Simulation summary

Compound & Symmetry & System & Method & Calculated smallest direct gap [eV] & measured \\
\hline
(010) orthorhombic TiGeO$_{4}$ surface & Cmmm & film 9.6 angstroms in thickness & DFT (LDA) & 0.585 & - \\
tetragonal silver indium sulfide & - & - & DFT (LDA) & 0.342 & band gap 1.91 eV (chalcopyrite, 300 K, direct, unpolarised light, photoconductivity) \\
(010) orthorhombic ordered Sc$_{0.6}$Al$_{0.4}$N surface & Immm & film 4.4 angstroms in thickness & DFT (r2SCAN) & 1.654 & - \\
3R-MoSe2 & R3m & sheet, 4 layers & HSE06@PBE & 1.942 & bulk MoSe2 (P63/mmc): smallest direct gap 1.42 eV (bulk) \\
rutile (titanium dioxide) & - & (110) facet, film 6.4 angstroms in thickness & PW91 & 2.446 & bulk TiO2 (rutile, P42/mnm): smallest direct gap 3.2 eV \\
AlN (aluminum nitride) & - & (10$\bar{1}$0) facet, film 13.5 angstroms in thickness & DFT-PBEsol & 2.846 & bulk AlN (P63mc): band gap 6.28 eV \\
Ag3PS4 & Pmn21 & (100) surface, 11.3 Å film & PBE+D3(BJ) & 1.769 & bulk Ag3PS4 (Pmn21): band gap 2.43 eV (powder, diffuse reflectance) \\
HfZrSSe3 & Pm & sheet, 2 layers & HSE06@PBE & 1.306 & - \\